Pb5CdS5Se (space group P3m1), -1% uniaxial strain along [0001]
functional: DFT (PBEsol)
V/N: 25.0 Å^3/atom

YGaO3 (space group R32)
functional: DFT (PBEsol)
G_VRH: 64.28 GPa
Young's modulus (Voigt–Reuss–Hill average): 171.6 GPa
elastic stiffness coefficient c11: 290.5 GPa
elastic stiffness coefficient c12: 149.0 GPa
elastic stiffness coefficient c13: 122.6 GPa

InLiNa2Br2Cl4 (space group #1)
functional: MACE-MPA-0 (machine-learned potential)
V/N: 27.8 Å^3/atom

PtRhMnSc (space group #216)
functional: HSE06 hybrid DFT
frequency of the lowest Γ-point optical mode (negative values denote imaginary frequencies): 140.1 cm^-1

Cd6SSe4Te (space group #156)
functional: PET-MAD-S 1.6 (machine-learned potential)
remark: without LO-TO splitting
highest Γ-point phonon frequency: 277 cm^-1

Ti2LaSi2N (space group #139)
functional: r2SCAN meta-GGA
remark: doubtful: the average over energy may be far from the value at the Fermi level itself, and can even change the other way
electronic DOS in a window of about ±0.2 eV centered on the Fermi energy: 0.896 states/eV per atom

BiYS2Se (space group #10)
functional: LDA (VWN)
conduction-band effective mass: 0.30 mₑ

HP3-silicon disulfide
functional: r2SCAN meta-GGA
remark: without LO-TO splitting
highest Γ-point phonon frequency: 546 cm^-1
experimental value: SiS2 (bulk chain structure of edge-sharing tetrahedra, Ibam): highest zone-centre phonon 630 cm⁻¹ (Raman)

AlInO3 (space group #12)
functional: HSE06+D3(BJ)
frequency of the lowest Γ-point optical mode (negative values denote imaginary frequencies): 106.1 cm^-1

TaOsRh2 (space group P4/mmm)
functional: DFT (PBEsol)
remark: doubtful: differences from other cells or methods may come from unequal k-meshes, smearings or other settings
frequency of the lowest Γ-point optical mode (negative values denote imaginary frequencies): 129.5 cm^-1

Ru2Ni2Sr2Si3Ge (space group #5), biaxial ε∥ = +1.5%, (001) plane
functional: r2SCAN+rVV10
V/N: 17.9 Å^3/atom

MgCu2SiSeSTe2 (space group #8)
functional: rVV10+U
bulk modulus B0: 51 GPa

WIrO4 (space group #109)
functional: DFT (PBEsol)
elastic stiffness coefficient c33: 478.9 GPa
elastic stiffness coefficient c44: 81.79 GPa
Poisson's ratio (Voigt–Reuss–Hill average): 0.367
longitudinal sound velocity vl (polycrystalline): 5.875 km s⁻¹
shear sound speed (polycrystalline): 2.693 km s⁻¹
Debye temperature from elastic constants: 406.6 K

Ga4LaSr (space group #119), in the unit cell of SrLaSi4
functional: r2SCAN meta-GGA
mean nearest-neighbour distance: 2.616 Å
average of the 3 shortest interatomic distances from the Ga site: 2.422 Å

GaSc2N3 (space group #164)
functional: PET-OMAD-S (machine-learned potential)
V/N: 10.6 Å^3/atom

Cd5STe4 (space group R3m)
functional: r2SCAN meta-GGA
crystal density: 5.532 g/cm3
mean nearest-neighbour distance: 2.748 Å
lattice constant a: 4.542 Å
average of the 4 shortest interatomic distances from the Cd site: 2.785 Å